Calculations on AgInTe2 (P-4m2) with r2SCAN meta-GGA (remark: without LO-TO splitting) yield a top zone-centre optical mode of 173 cm-1. Experimentally, AgInTe2 (I-42d) has a highest zone-centre phonon of 168 cm⁻¹ (far-infrared reflectivity).
With PET-OMat-S (machine-learned potential), we obtain for Ga3AlN3Sb (Cm) (+1.2% isotropic strain within the (001) plane) (remark: without LO-TO splitting) a top zone-centre optical mode of 569 cm-1.
Calculations on CoB (Pnma) (+1.5% isotropic strain within the (010) plane) with HSE06 hybrid DFT (remark: without LO-TO splitting) yield a top zone-centre optical mode of 751 cm-1.
Calculations on Ag2Pt5 (I4/mmm) with PET-MAD-S 1.6 (machine-learned potential) (remark: without LO-TO splitting) yield a top zone-centre optical mode of 173 cm-1.
Calculations on Ba2ScAuO6 (Fm-3m) with r²SCAN+D3(BJ) (remark: without LO-TO splitting) yield a top zone-centre optical mode of 727 cm-1.
With r2SCAN meta-GGA, we obtain for ZnMg (R-3m) (remark: without LO-TO splitting) a top zone-centre optical mode of 256 cm-1.
Calculations on YCuOSe (P4/nmm) (at 5 GPa) with WC (remark: without LO-TO splitting) yield a top zone-centre optical mode of 551 cm-1.
Calculations on CsRb3Tl2Ag2Te4 (Pm) with GGA-PBEsol (remark: without LO-TO splitting) yield a top zone-centre optical mode of 147 cm-1.
Calculations on Sc2AsPSe8 (C2) with rVV10 (remark: without LO-TO splitting) yield a top zone-centre optical mode of 374 cm-1.
With r2SCAN meta-GGA, we obtain for BeMg3O4 (I-42m) (remark: without LO-TO splitting) a top zone-centre optical mode of 649 cm-1.
With r2SCAN meta-GGA, we obtain for Ba2SrCaS4 (P2/m) (+1.5% uniaxial strain along [100]) (remark: without LO-TO splitting) a top zone-centre optical mode of 250 cm-1.
With MACE-MPA-0 (machine-learned potential), we obtain for Zn2Ga2O5 (R3m) (-3% isotropic strain within the (10-10) plane) (remark: without LO-TO splitting) a top zone-centre optical mode of 630 cm-1.
Calculations on Mn2CoAl (F-43m) (+1.5% isotropic strain within the (110) plane) with r2SCAN meta-GGA (remark: doubtful: the run may have ended in a false, metastable or unconverged electronic or spin state; without LO-TO splitting) yield a top zone-centre optical mode of 339 cm-1.
Calculations on Bi3O4Br (P4/mmm) with GGA-PBEsol (remark: without LO-TO splitting) yield a top zone-centre optical mode of 489 cm-1.
Calculations on Rb2YScSe4 (P2/m) (uniaxial ε_[001] = +2.4%, ε_⊥ = 0) with r2SCAN meta-GGA (remark: without LO-TO splitting) yield a top zone-centre optical mode of 244 cm-1.
With GFN1-xTB (tight binding), we obtain for Nb (Fddd) (P = 9 GPa) (remark: without LO-TO splitting) a top zone-centre optical mode of 210 cm-1.